crystal  space group  system  functional  remark  result  observed
ordered In0.5Al0.5O  P6_3/mmc, no. 194  indium-site platinum, 1 in every 8 substituted  r2SCAN  doubtful: it includes the strain energy of another functional's geometry  substitution energy 0.11 eV  -
Ba2ZrTiO6  Fm-3m  -  r2SCAN  -  energy of formation -3.51 eV/atom  -
ordered Sn0.5Ge0.5Te (11-20)  C2/m, no. 12  4.3 Å thick layer  LDA  -  electron affinity 3.93 eV  -
GaAlSb2  C2  -  PBE  -  volume 30.1 Å³/atom  -
WSeS (tungsten sulfide selenide)  C2/m, no. 12  free-standing 2D crystal, 4 layers thick  PBE+D3(BJ)  -  theoretical band gap 1.01 eV  WSeS (P3m1): optical gap = 1.89 eV (film, 1 layer, 4 K, reflectance contrast and photoluminescence)
K2TiF6  P-3m1  -  r²SCANh  -  theoretical band gap 6.59 eV  -
FeNi3  Pmmn, no. 59  -  PBE  -  energy of formation -0.07 eV/atom  -
ordered In0.5Al0.5Sb  P3m1, no. 156  neutral antisite aluminum on the indium sublattice, 36 atoms per supercell, pure elements as reference  r2SCAN  -  defect formation energy -0.08 eV  -
Mg3CdS3Se  R3m, no. 160  -  LDA  doubtful: it includes the strain energy of another functional's geometry  energy of formation -1.24 eV/atom  -
Cd2MgO3 (10-10)  P-3m1, no. 164  5.6 Å thick layer  LDA  -  theoretical band gap 0.66 eV  -
Si2CGe  P3m1, no. 156  silicon-site antimony (3-fold site), 1 in every 18 substituted  PBE  -  lattice constant a 3.525 Å; lattice constant c 5.950 Å; mean distance from the doped site to its 3 nearest neighbours 2.514 Å; change in volume per atom 3.588 %  -
ordered In0.375Ga0.625Se  -  free-standing 2D crystal  PBEsol  -  electron affinity 4.15 eV  -
Hf3Se5S  P31m, no. 157  free-standing 2D crystal, 2 layers thick  LDA  -  ionization energy 5.85 eV  -
B2 FeAl (110)  -  10.1 Å thick layer  PBE  -  net moment 0.62 μB/atom  -
Al3Ga3NP5  Cm, no. 8  neutral antisite phosphorus on the gallium sublattice (next to 2 N and 2 P), 36-atom simulation cell  HSE06@PBE  -  theoretical widest gap near the Fermi level 1.129 eV; theoretical gap between filled and empty levels 1.129 eV  -
GaNiS2Br2  Pmm2, no. 25  neutral sulfur vacancy (site 2 of 2), 24-atom simulation cell  r2SCAN  -  density of states within about 0.4 eV of the Fermi level 0.228 states/eV per atom; spin polarisation near the Fermi level 75.04 %; net spin moment of the cell 4 μB; largest spin moment on one atom 1.310 μB  -
B1 hafnium(III) nitride  -  hafnium-site tin, dopant: Sn, 12.5%  PBEsol  -  density of states within about 0.4 eV of the Fermi level 0.314 states/eV per atom  -
ordered CuCl0.5Br0.5 (010)  Pmc2_1, no. 26  19.9 Å thick layer  PET-OMAD-S (machine-learned potential)  -  surface energy -0.08 J/m2  -
hcp metallic silver  -  -  SevenNet-l3i5 (machine-learned potential)  -  volume 18.1 Å³/atom  volume = 17.81 Å³/atom (diffraction)
Cs2Tl2Cl3F3  R3m  neutral Tl vacancy (site 2 of 2), 30-atom cell, from the pure elements  PBE  -  defect formation energy 3.14 eV  -
B20 ruthenium monosilicide (001)  -  7.1 Å thick layer  r²SCAN+D3(BJ)-ATM  -  work function 4.64 eV  -
AgW3 (111)  Pm-3m, no. 221  6.9 Å thick layer  PBEsol  -  density of states within about 0.2 eV of the Fermi level 1.275 states/eV per atom  -
ordered AlAs0.5Sb0.5  P-4m2, no. 115  neutral antisite aluminum on the arsenic sublattice, 32 atoms per supercell, pure elements as reference  SevenNet-l3i5 (machine-learned potential)  -  defect formation energy 2.15 eV  -
ordered In0.8Al0.2As (11-20)  R3m, no. 160  8.5 Å thick layer  PBEsol  -  ionization energy 5.03 eV  -